First-principles data

Calculations on Sn_In in InGaAl2P4 (Pm, monoclinic) (on 1 of 4 sublattice sites) with revPBE+D3(BJ) yield a theoretical largest energy gap near the Fermi level of 1.299 eV and a theoretical electronic gap between occupied and empty levels of 0.000 eV.
Calculations on MgCr2O4 (Fd-3m, cubic) with GGA-PBEsol (remark: not the ground state) yield a magnetic moment per atom of 0.86 μ_B/atom.
Calculations on Al4AsP3 (P-43m, cubic) with PBE+D3(BJ) yield a B0 of 84 GPa.
With LDA, we obtain for a neutral Fe vacancy (next to 8 Fe) in Fe5Co3 (Im-3m) (32-atom cell) a N(E) within ~0.4 eV of EF of 0.886 states/eV per atom, a spin polarisation in the vicinity of the Fermi level of -43.63 %, a net magnetic moment of the simulation cell (spin only) of 69.16 μ_B and a highest spin moment of any atom of 2.608 μ_B.
Calculations on Pb_Sr (site 3 of 3) in Sr5CdO6 (Pmmm, orthorhombic) (on 1 of 10 sublattice sites) with GGA-PBEsol yield a lattice constant a of 3.584 angstrom, a b lattice parameter of 5.088 angstrom, a c lattice constant of 10.69 angstrom, an average distance from the dopant site to its 6 nearest neighbors of 2.594 angstrom and a change in average atomic volume of 0.244 %.
Calculations on the (010) surface of AgBi2S3Br (P21/m) (8.0 Å film) with PBE+D3(BJ) yield a theoretical bandgap energy of 0.86 eV.
With HSEsol, we obtain for HfPtSSe3 (Cm) a theoretical bandgap energy of 0.79 eV.
With revTPSS, we obtain for a sheet of Ga2TeSe (P63mc) (2 layers) a hole eff. mass (directional harmonic avg.) of 0.200 m0.
In the lab, Li (Im-3m) shows a work function of 2.9 eV. Calculations on fcc Li(001) surface (film thickness 19.4 Å) with SCAN yield a workfunction of 3.10 eV.
Calculations on Li4BaP2(110) surface (I41/amd, tetragonal) (film thickness 6.6 Å) with PET-MAD-S 1.6 (machine-learned potential) yield a γ_surf of 0.70 J/m².
Calculations on β-Ge3N4(0001) surface (film thickness 7.8 Å) with PBE+D3 yield an EA of 5.21 eV.
With PBE+D3(BJ), we obtain for Ga2SSe (P-6m2) a crystallographic density Dx of 4.524 g/cm^3, a nearest-neighbor distance averaged over all atoms of 2.407 angstrom, a lattice constant a of 3.684 angstrom, a c lattice constant of 15.64 angstrom and an average distance d_avg from S to the 3 nearest atoms of 2.369 angstrom.
Calculations on Sb substituting for Si in beta-Si3N4 (P63/m) (1 in 12) with GGA-PBEsol (remark: doubtful) yield a net magnetic moment of the simulation cell (spin only) of 0.332 μ_B and a highest spin moment of any atom of 0.069 μ_B.
Calculations on Ga8SbAs7 (Fmm2) (close pair) with GFN1-xTB (tight binding) yield a binding energy Eb of the defect pair (negative for attraction) of -0.008 eV.
Calculations on Sn_i^× in SnMgO2 (P21/m, monoclinic) (32-atom simulation cell, with respect to the elemental phases) with PBE+D3(BJ) (remark: doubtful: it includes the strain energy of another functional's geometry) yield an energy of formation of 2.17 eV.
With GGA-PBEsol, we obtain for Sb substituting for Pb (site 2 of 4) in Pb8SeTe7 (C2/m) (12.5% Sb) a theoretical largest energy gap near the Fermi level of 0.421 eV and a theoretical electronic gap between occupied and empty levels of 0.000 eV.